Within DFT-PBEsol, Pb2SnSTe2 in P3m1 (+1.6% biaxial strain in the (0001) plane) (remark: without LO-TO splitting) is found to have a highest zone-center phonon of 171 cm⁻¹. Hf3Te2 in I4/mmm was studied in HSE06+D3(BJ) (remark: without LO-TO splitting), where its highest zone-center phonon equals 180 cm⁻¹. GeSi3 in I-42d was studied in GFN1-xTB (tight binding) (remark: without LO-TO splitting), where its highest zone-center phonon equals 437 cm⁻¹. As measured, Si0.75Ge0.25 (diamond-type random alloy, Fd-3m) has a highest zone-centre phonon of 502 cm⁻¹ (film, 300 K, Raman scattering). MoMnIrNi in Pmmm was studied in DFT-PBEsol (remark: doubtful; without LO-TO splitting), where its highest zone-center phonon equals 246 cm⁻¹. La₂Al₂TeSe₃ in Pm (on the lattice of La2Ga2TeSe3) was studied in DFT-PBEsol (remark: without LO-TO splitting), where its highest zone-center phonon equals 311 cm⁻¹. Within PET-MAD-S 1.6 (machine-learned potential), ZnCd₃SeTe₃ in Pmm2 (remark: without LO-TO splitting) is found to have a highest zone-center phonon of 187 cm⁻¹. Within PET-OMat-S (machine-learned potential), BaCd₂S₃ in Immm (on the lattice of BaSr2S3) (remark: without LO-TO splitting) is found to have a highest zone-center phonon of 214 cm⁻¹. InAl₃Sb₄ in I4̄2m (+2% biaxial strain in the (100) plane, other dimensions held) was studied in DFT-r2SCAN (remark: without LO-TO splitting), where its highest zone-center phonon equals 313 cm⁻¹. ZrFeRhGa in F4̄3m (+1.5% biaxial strain in the (001) plane, other dimensions held) was studied in DFT-HSE06 (remark: without LO-TO splitting), where its highest zone-center phonon equals 244 cm⁻¹. CsBaF₃ in R3c (on the lattice of FrBaF3) was studied in PET-MAD-S 1.6 (machine-learned potential) (remark: without LO-TO splitting), where its highest zone-center phonon equals 359 cm⁻¹. TaAuAg in P4/nmm was studied in DFT-PBEsol (remark: without LO-TO splitting), where its highest zone-center phonon equals 192 cm⁻¹. Within DFT-PBEsol, LiCdInSe₃ in Cm (remark: without LO-TO splitting) is found to have a highest zone-center phonon of 382 cm⁻¹. Ta₂Co in I4/mcm was studied in DFT-HSE06 (remark: without LO-TO splitting), where its highest zone-center phonon equals 327 cm⁻¹. NiIn₂ in Fm3̄m was studied in SevenNet-0 (machine-learned potential) (remark: without LO-TO splitting), where its highest zone-center phonon equals 134 cm⁻¹. LaYTa2O8 in P2 was studied in DFT-PBEsol (remark: without LO-TO splitting), where its highest zone-center phonon equals 790 cm⁻¹. NiZrO₃ in R3̄ (+1.5% biaxial strain in the (10-10) plane, other dimensions held) was studied in DFT-PBEsol (remark: without LO-TO splitting), where its highest zone-center phonon equals 618 cm⁻¹.